Computed values

CdMg3F8 in C2/m
functional: DFT (PBEsol)
V/N: 12 Å³ per atom

ZrWO5 in I4mm, at 4.5 GPa
functional: DFT (PBE)
V/N: 19 Å³ per atom

delta′-dititanium nitride in I41/amd, tetragonal
functional: DFT (PBE)
V/N: 13 Å³ per atom
observed: volume 12.58 Å³/atom (diffraction)

FeCoB2 in Pmn21, +1.5% biaxial strain in the (010) plane
functional: DFT (PBEsol)
V/N: 8 Å³ per atom

Sr2AsH in P4/mmm, tetragonal, under biaxial strain of -2% in the (001) plane
functional: PET-OMAD-S (machine-learned potential)
V/N: 25 Å³ per atom

Ag in Fm-3m
functional: r2SCAN meta-GGA
V/N: 17 Å³ per atom
observed: volume 16.87 Å³/atom (diffraction)

SnGe3Te4 in R-3m, rhombohedral, under biaxial strain of +2.4% in the (10-10) plane
functional: DFT (PBEsol)
V/N: 28 Å³ per atom

Ag3Na3Li2Se4 in Cm, monoclinic
functional: MACE-MPA-0 (machine-learned potential)
V/N: 24 Å³ per atom

Mg2Cu in P6222
functional: PET-MAD-S 1.6 (machine-learned potential)
V/N: 18 Å³ per atom
observed: Mg2Cu (Fddd): volume 18.22 Å³/atom (diffraction)

WCrO4 in Immm
functional: PET-OMat-S (machine-learned potential)
remark: doubtful: it relaxed to a cell whose proportions differ from the given one's by over 8%
V/N: 11 Å³ per atom

WMo3S4Te4 in Pm, +1.5% biaxial strain in the (001) plane
functional: rev-vdW-DF2
V/N: 22 Å³ per atom

stannite CZGSe, under an applied pressure of 2 GPa
functional: DFT (PBEsol)
V/N: 21 Å³ per atom
observed: Cu2ZnGeSe4 (I-42m) at ambient pressure: volume 21.73 Å³/atom (diffraction)

Os3LaSi2 in P6/mmm, hexagonal
functional: WC
V/N: 17 Å³ per atom

HgCd5Se3Te3 in Cm, monoclinic, ε_[100] = -0.5%, uniaxial
functional: r2SCAN meta-GGA
V/N: 32 Å³ per atom

Ga4ScYN6 in Cm, monoclinic
functional: r2SCAN meta-GGA
V/N: 13 Å³ per atom

ZnCdSSe in P3m1, trigonal
functional: PBE+D3(BJ)
V/N: 24 Å³ per atom

InTaO4 (indium tantalate) in Cmmm, orthorhombic, under biaxial strain of -1% in the (100) plane
functional: DFT (PBE)
V/N: 13 Å³ per atom
observed: unstrained InTaO4 (P2/c): volume 11.98 Å³/atom (diffraction)

GeSi3 in C2/m, at 2 GPa
functional: DFT-LDA
V/N: 20 Å³ per atom

NbS2 (niobium disulphide) in P63/mmc, hexagonal
functional: r²SCAN+rVV10
V/N: 20 Å³ per atom

Ga3InO6 in R3, rhombohedral
functional: GFN1-xTB (tight binding)
V/N: 11 Å³ per atom

Cu4CdMgO6 in Cm, monoclinic
functional: CHGNet 0.3.0 (machine-learned potential)
V/N: 13 Å³ per atom

CuAu-ordered Ga2AsP in P-4m2, -4.5% biaxial strain in the (001) plane
functional: PET-OMat-S+D3(BJ) (machine-learned potential)
V/N: 20 Å³ per atom

SnCuO2 in P4mm, tetragonal
functional: r²SCAN+D3(BJ)
remark: doubtful: it relaxed to a cell whose proportions differ from the given one's by over 8%
V/N: 16 Å³ per atom

rock-salt zirconium mononitride
functional: DFT (PBEsol)
V/N: 12 Å³ per atom
observed: volume 11.99 Å³/atom (diffraction)